{"compound": "wurtzite ZnS", "system": "gold incorporated on the zinc sublattice (AuZn), doped with 25% gold", "method": "GGA-PBE", "theoretical widest gap in the density of states around E_F [eV]": 0.692, "theoretical gap between the highest occupied and lowest unoccupied levels [eV]": 0.000, "measured": "undoped ZnS (2H, P63mc): band gap 3.91 eV (2 K, gap at Gamma)"}
{"compound": "Si3GeO8", "space_group": "C2", "system": "Al substituting for Si (site 1 of 2), 1 in 12", "method": "GGA-PBE", "theoretical widest gap in the density of states around E_F [eV]": 4.749, "theoretical gap between the highest occupied and lowest unoccupied levels [eV]": 0.020}
{"compound": "Hf2ZrS4Se2", "space_group": "C2/m", "system": "neutral selenium-on-hafnium antisite defect (SeHf), 27-site supercell", "method": "HSE06@PBE", "theoretical widest gap in the density of states around E_F [eV]": 1.886, "theoretical gap between the highest occupied and lowest unoccupied levels [eV]": 1.886}
{"compound": "KLuS2", "space_group": "R-3m", "system": "neutral sulfur self-interstitial (S_i), 28-site supercell", "method": "WC", "theoretical widest gap in the density of states around E_F [eV]": 2.318, "theoretical gap between the highest occupied and lowest unoccupied levels [eV]": 2.318, "measured": "KLuS2 (R-3m): optical gap 4.03 eV (at room temperature, by photoluminescence excitation, on Eu-doped single-crystalline platelets)"}
{"compound": "ordered Ge1.5Si1.5N4", "space_group": "P-6", "system": "neutral silicon-on-germanium antisite defect (SiGe), 28-site supercell", "method": "PBE+D3(BJ)", "theoretical widest gap in the density of states around E_F [eV]": 3.410, "theoretical gap between the highest occupied and lowest unoccupied levels [eV]": 3.410}
{"compound": "Sn3SSe5", "space_group": "P31m", "method": "LDA", "theoretical widest gap in the density of states around E_F [eV]": 0.607, "theoretical gap between the highest occupied and lowest unoccupied levels [eV]": 0.607, "measured": "Sn3SSe5 (alloy, P-3m1): optical gap 1.41 eV (300 K, piezoreflectance)"}
{"compound": "InGaAlAs3", "space_group": "P3m1", "method": "PBE0", "theoretical widest gap in the density of states around E_F [eV]": 1.700, "theoretical gap between the highest occupied and lowest unoccupied levels [eV]": 1.700}
{"compound": "ordered MoS0.5Se1.5", "space_group": "P3m1", "method": "r2SCANh", "theoretical widest gap in the density of states around E_F [eV]": 1.362, "theoretical gap between the highest occupied and lowest unoccupied levels [eV]": 1.362}
{"compound": "MgO", "method": "r2SCAN0", "theoretical widest gap in the density of states around E_F [eV]": 7.920, "theoretical gap between the highest occupied and lowest unoccupied levels [eV]": 7.920, "measured": "band gap 7.7 eV (rock salt)"}
{"compound": "Cs2AgBiF6", "space_group": "Fm-3m", "system": "neutral hydrogen interstitial (H_i), 30-site supercell", "method": "r²SCAN", "theoretical widest gap in the density of states around E_F [eV]": 1.705, "theoretical gap between the highest occupied and lowest unoccupied levels [eV]": 0.000}
{"compound": "WAsBr", "system": "phosphorus incorporated on the arsenic sublattice (PAs) in a sheet, +2% in-plane biaxial strain, 1 in 12 substituted", "method": "LAK", "theoretical widest gap in the density of states around E_F [eV]": 1.051, "theoretical gap between the highest occupied and lowest unoccupied levels [eV]": 1.051}
{"compound": "RbLaS2", "space_group": "R-3m", "system": "neutral vacant sulfur site (VS), -2% biaxial strain in the (0001) plane, 28-atom supercell", "method": "GGA-PBE", "remark": "doubtful: the moment doesn't fit the electron count, so bands are partly filled on this k-mesh", "theoretical widest gap in the density of states around E_F [eV]": 1.941, "theoretical gap between the highest occupied and lowest unoccupied levels [eV]": 0.000, "measured": "RbLaS2 (R-3m): band gap 3.84 eV (doped, band edge in photoluminescence excitation)"}